Simulation summary

crystal	symmetry	system	theory	remark	result	observed
CClN	Imm2	-	DFT (LDA)	-	mean atomic volume 19 A^3/atom	CClN (Pmmn): volume 21.63 Å³/atom (diffraction)
CsAlS2	R-3m	-	MACE-MPA-0 (machine-learned potential)	-	mean atomic volume 24 A^3/atom	-
Ta₂LaCsO₆	Fm3̄m, no. 225	-	MACE-MPA-0 (machine-learned potential)	without LO-TO splitting	highest Γ-point phonon frequency 694 1/cm	-
Pd₂KCs₃H₄	Amm2, no. 38	cell parameters taken from Cs₃RbPd₂H₄	DFT-HSE06	-	computed smallest direct gap 1.805 eV	-
PbGe₃Te₄	R3m, no. 160	under 1 GPa	MS2	-	mean atomic volume 28 A^3/atom	-
Pt₆MnLi₅	Immm, no. 71	-	SevenNet-0 (machine-learned potential)	not the ground state	Voigt–Reuss–Hill shear modulus 42.29 GPa; isotropic Young's modulus in the Voigt–Reuss–Hill (VRH) scheme 112.4 GPa; Voigt-Reuss-Hill Poisson ratio ν_VRH 0.328; v_L (polycrystal) 3.665 km/s; transverse acoustic velocity v_T in polycrystalline form 1.853 km/s; Debye temperature derived from elastic moduli 255.7 K	-
C₈H₁₈N₂Te₄	C2/m, no. 12	under 0.5 GPa	rVV10	-	electron band mass 1.42 mₑ	-
Ir₆MnTa	P4/mmm, no. 123	120° spin-spiral state	DFT-PBEsol	-	maximum local spin moment 2.869 Bohr magnetons	-
ZrSrBaS₄	P2₁/m, no. 11	cell parameters taken from BaSrTiS₄	MS1	-	computed energy band gap 2.8 eV	-
Ga₂Rh₄VMg	P4/mmm, no. 123	-	DFT (LDA)	-	net spin moment 0.1 μB per atom	-
MgHfZn	P4/nmm	-	TM	-	density of electronic states g(E) within roughly 0.2 eV on either side of the Fermi level 0.516 states/eV per atom	-
WMnPbO₆	P312, no. 149	cell parameters taken from BaMnWO₆	DSH	-	net spin moment 0.3 μB per atom	-